YbH4N2 (I41/amd): calculated and measured properties

Lattice constant c
- calculated, DFT-HSE06: 10.46 Å
- experiment: 10.419 Å (tetragonal)
- experiment: 10.413 Å (293 K, diffraction)

Lattice constant a
- calculated, DFT-HSE06: 5.049 Å
- experiment: 5.196 Å (293 K, diffraction)

Volume
- calculated, DFT-PBEsol: 9.102 Å³/atom
- calculated, DFT-HSE06: 9.517 Å³/atom
- calculated, DFT-r2SCAN: 9.249 Å³/atom
- calculated, MACE-MPA-0 (machine-learned potential): 9.804 Å³/atom
- experiment: 10.04 Å³/atom (293 K, diffraction)